DFT results

With r²SCAN, we obtain for Hf₂ZnN (P6₃/mmc) a cell volume per atom of 16 Å³/atom. Calculations on AgAuAl₂O₄ (P6̄m2) (uniaxial [0001] strain of +1%) with PBEsol+D3 yield a cell volume per atom of 11 Å³/atom. With LDA, we obtain for hexagonal YSi₂ a cell volume per atom of 18 Å³/atom. Measurements on YSi2 (P6/mmm) find a volume of 17.53 Å³/atom (diffraction). Calculations on Zn₇S₅SeTe (R3m) with GGA-PBEsol yield a cell volume per atom of 17 Å³/atom. Calculations on Cs3NbSeTe3 (R3m) with AM05 yield a cell volume per atom of 47 Å³/atom. With LDA, we obtain for Ta₄NbMoC₃ (P3m1) a cell volume per atom of 13 Å³/atom. Calculations on Y2ZnIn (P4/mmm) (+2.4% uniaxial strain along [001]) with HSE yield a cell volume per atom of 25 Å³/atom. Calculations on ZnGeN₂ (R3̄m) (biaxially strained by +2% in the (101̄0) plane) with GGA-PBEsol yield a cell volume per atom of 10 Å³/atom. When unstrained ZnGeN2 (Pna21) is measured, the volume is 11.40 Å³/atom (diffraction). Calculations on A15 V₃Si (uniaxial [110] strain of -3%) with HSE yield a cell volume per atom of 13 Å³/atom. In the lab, unstrained V3Si (Pm-3n) shows a volume of 13.24 Å³/atom (diffraction). With GGA-PBEsol, we obtain for orthorhombic CaH₂ a cell volume per atom of 11 Å³/atom. Experimentally, CaH2 (Pnma) has a volume of 12.25 Å³/atom (150 K, diffraction). With r²SCAN, we obtain for BeZnTe2 (Pmn21) (-1.2% uniaxial strain along [001]) a cell volume per atom of 25 Å³/atom. Calculations on In5Sb3Se3 (Pmm2) with LDA yield a cell volume per atom of 32 Å³/atom. Calculations on ZrPd₂Cd (Fm3̄m) with TM yield a cell volume per atom of 17 Å³/atom. Calculations on InGa₂B₂P₅ (R3m) with PET-OMAD-S (machine-learned potential) yield a cell volume per atom of 17 Å³/atom. With SevenNet-0+D3(BJ) (machine-learned potential), we obtain for Al₄O₄I₃Br (Cm) a cell volume per atom of 19 Å³/atom. With r²SCAN, we obtain for In₄AlPSb₄ (R3m) a cell volume per atom of 32 Å³/atom. With LDA, we obtain for PdNiGe (P4/nmm) (-0.5% uniaxial strain along [001]) a cell volume per atom of 13 Å³/atom. With GGA-PBEsol, we obtain for Mg₂ScSn (P4/mmm) (at p = 4 GPa) a cell volume per atom of 20 Å³/atom. With r²SCAN, we obtain for ZnGaSnBi₃ (C2) a cell volume per atom of 34 Å³/atom. Calculations on Ta2NbIrNi2 (I4mm) with SOGGA yield a cell volume per atom of 14 Å³/atom. With r²SCAN, we obtain for Al₄PAs₂Sb (R3m) (uniaxial [0001] strain of +1%) a cell volume per atom of 24 Å³/atom. With PET-OMat-S (machine-learned potential), we obtain for B3P2Sb (Imm2) a cell volume per atom of 14 Å³/atom. Calculations on Y₂PdGa (Amm2) with OFR2 yield a cell volume per atom of 22 Å³/atom. With GGA-PBEsol, we obtain for GaAl₃P₃Sb (Cm) (at p = 1 GPa) a cell volume per atom of 22 Å³/atom.